With PBEsol, we obtain for Ga4ZnPd3Sr2 (P-4m2, #115) (remark: without LO-TO splitting) an ω_max(Γ) of 198 1/cm.

Calculations on Mo6Ta (I4/mmm, #139) with r²SCAN yield a volume per atom of 15.9 Å³ per atom.

Calculations on carbon dioxide (P42/mnm, #136) (at 2 gigapascals) with LDA (remark: without LO-TO splitting) yield an ω_max(Γ) of 2396 1/cm. Experiment gives CO2 (alpha-CO2 (cubic), Pa-3) a highest zone-centre phonon of 2344 cm⁻¹ (film, 65 K, infrared transmission spectroscopy).

Calculations on Zn2KCsSb2 (P-3m1, #164) with PBEsol yield an elastic tensor component C13 of 7.83 GPa, an elastic tensor component C33 of 33.60 GPa, an elastic tensor component C44 of 12.10 GPa, a VRH Poisson's ratio of 0.220, a vL (polycrystal) of 3.371 km s⁻¹ and a speed of sound (shear waves, polycrystal) of 2.019 km s⁻¹.

Calculations on IrPtW2Mo3Ti (Pm, #6) with PET-OMat-S (machine-learned potential) yield a lowest zone-centre optic mode frequency (negative when imaginary) of 83.10 1/cm.

With vdW-DF-C09, we obtain for HgCaGe (Pnma, #62) a N(E) within ~0.4 eV of EF of 0.249 states/eV per atom.

Calculations on Ni6PtPd3 (Cm, #8) (Cm atomic arrangement with 36% mixed pairs) with PET-OMat-S (machine-learned potential) yield an enthalpy of formation of 0.01 eV/atom.

Calculations on common salt (R3m, #160) with PBEsol yield an effective mass of electrons of 0.48 m₀.

With PBEsol, we obtain for Al2Mg3P4 (C2/c, #15) (at 1.5 gigapascals) a strong-absorption edge at α = 10 × 10⁴ cm⁻¹ of 2.583 eV, a reflectance R at λ = 589 nm of 34.87 %, a n(589 nm) of 3.881, an extinction coefficient k at 589 nm of 0.102, a n(193 nm) of 1.161 and an extinction coefficient k at 193 nm of 2.688.

With PBEsol+DMFT, we obtain for vanadium(IV) sulfide (P42/mnm, #136) (under +1.12% shear between [001] and [110]) a highest long-lived on-site d-electron moment in the paramagnetic (PM) phase of 0.456 Bohr magnetons, a largest unscreened (instantaneous) d-shell local moment of 1.855 Bohr magnetons and a ratio of the quasiparticle effective mass to the band mass of 1.411.

With PET-OMAD-S (machine-learned potential), we obtain for Sn2PdPt3Y2 (P3m1, #156) (using the Y2Pt3PdGa2 cell parameters) a compression modulus of 190 GPa.

With r2SCAN+D3(BJ), we obtain for C8H6F4 (P-1, #2) a calculated band gap of 3.77 eV.

With HSE06, we obtain for Re2Ba6N6O (R-3, #148) (biaxial ε∥ = -0.8%, (0001) plane) a net magnetization of 0.00 μB per atom.

Calculations on a sheet of WMoO6 (+1.6% biaxial strain in its plane) with HSE06 yield a mean nearest-neighbor separation of 1.764 Å, a separation of the outermost nuclei along the surface normal of 6.196 Å, a shortest bond length from W to its first coordination sphere of 1.681 Å and a maximum distance from W to its first-shell neighbors of 2.109 Å.

With r²SCAN, we obtain for hafnium germanate (I41/a, #88) (biaxial ε∥ = +2.4%, (110) plane) a strong-absorption edge at α = 10 × 10⁴ cm⁻¹ of 5.186 eV, a reflectance R at λ = 589 nm of 12.60 %, a n(589 nm) of 2.100, an extinction coefficient k at 589 nm of 0.000, a n(193 nm) of 2.587 and an extinction coefficient k at 193 nm of 0.486.

With EAM (force field), we obtain for Ni2Pd2PtFe3 (Amm2, #38) a compression modulus of 154 GPa.

Calculations on Pt3CrSe8 (C2/m, #12) with rSCAN yield a net magnetization of 0.23 μB per atom.

With HSE12s, we obtain for WCo5Si4 (P4/mmm, #123) a net magnetization of 0.65 μB per atom.

With PET-MAD-S 1.6+D3(BJ) (machine-learned potential), we obtain for KNaBeGeF6 (R3) a G_VRH of 8.93 GPa, a polycrystalline Young's modulus (Hill) of 23.80 GPa, an elastic tensor component C11 of 42.78 GPa, an elastic tensor component C12 of 17.26 GPa, an elastic tensor component C13 of 19.22 GPa and an elastic tensor component C33 of 24.30 GPa.

Calculations on zinc tin antimonide (I-42d, #122) with HSEsol+SOC yield a calculated band gap of 0.35 eV. Experimentally, it has a band gap of 0.4 eV.

Calculations on AgInOS (P21/c) (on the lattice of AgGaOS) with PBEsol yield a calculated band gap of 0.44 eV.

With AM05, we obtain for Li3N (P6/mmm) (-1% biaxial strain in the (0001) plane) (remark: doubtful) a static dielectric constant κ of 10.8. Experiment gives unstrained Li3N (P6/mmm) a static permittivity of 10.5 (in the basal plane, infrared reflectivity).

Calculations on MnPb2NSb (P4/mmm, #123) with PBEsol (remark: not the ground state) yield a N(E) within ~0.2 eV of EF of 0.639 states/eV per atom, a spin polarization P close to the Fermi level of -8.23 % and a highest spin magnetic moment among all atomic sites of 3.434 Bohr magnetons.

With MACE-MPA-0 (machine-learned potential), we obtain for GeBi3O7 (C2221) an enthalpy of formation of -1.43 eV/atom.